HfTi3O8 (C222) was studied in PET-MAD-S 1.6 (machine-learned potential), where its V/N equals 12.0 Å3/atom.
Within Stillinger-Weber (force field), Cd3Zn3Se2Te4 (P3m1) (+2% [1-100] uniaxial strain) is found to have a V/N of 29.1 Å3/atom.
TiSn2SiO8 (P3m1) (under 3 GPa pressure) was studied in PET-MAD-S 1.6+D3(BJ) (machine-learned potential), where its V/N equals 23.5 Å3/atom.
ordered Cd0.5Zn0.5Se (P3m1) ((0001) in-plane biaxial strain of -0.5%) was studied in PBE, where its V/N equals 26.3 Å3/atom.
Within PBE+D3(BJ), AlP2N3 (P-6m2) is found to have a V/N of 11.6 Å3/atom.
Within PBE+U, CaAgFeF6 (P-31c) is found to have a V/N of 14.9 Å3/atom.
Within LDA, Zr3CN (R3c) ((0001) in-plane biaxial strain of +2.4%) is found to have a V/N of 14.8 Å3/atom.
Within r2SCAN, orthorhombic Ag2SO4 ((100) in-plane biaxial strain of -3%) is found to have a V/N of 13.5 Å3/atom. Measurements on unstrained Ag2SO4 (Fddd) find a volume of 13.40 Å³/atom (diffraction).
Within LDA, ordered In0.8Al0.2P0.4Sb0.6 (Imm2) is found to have a V/N of 29.1 Å3/atom.
Within MS2, wurtzite CdTe (P6_3mc) is found to have a V/N of 34.6 Å3/atom. In experiments on CdTe (F-43m), the volume is 34.01 Å³/atom (diffraction).
Within PBE, tetragonal WSi2 (I4/mmm) (-2.4% biaxial strain in the (001) plane) is found to have a V/N of 13.2 Å3/atom. Experiment gives unstrained WSi2 (I4/mmm) a volume of 13.48 Å³/atom (diffraction).
3R-MoS2 (R3m) (at 2 GPa) was studied in PBE+D3(BJ), where its V/N equals 16.6 Å3/atom. Experimentally, MoS2 (R3m) at ambient pressure has a volume of 17.61 Å³/atom (diffraction).
Within PBEsol, MgLa2Ni2 (P4/mbm) ((001) in-plane biaxial strain of -1%) is found to have a V/N of 21.5 Å3/atom.
Within SevenNet-l3i5 (machine-learned potential), Pb4HgSnTe6 (P-3m1) is found to have a V/N of 34.0 Å3/atom.
Within PBE+D3(BJ), HfSeTe (C2/m) (-0.5% uniaxial strain along [010]) is found to have a V/N of 26.7 Å3/atom.
β-ZrNCl was studied in r2SCAN+D3(BJ), where its V/N equals 17.2 Å3/atom. Experimentally, it has a volume of 17.29 Å³/atom (diffraction).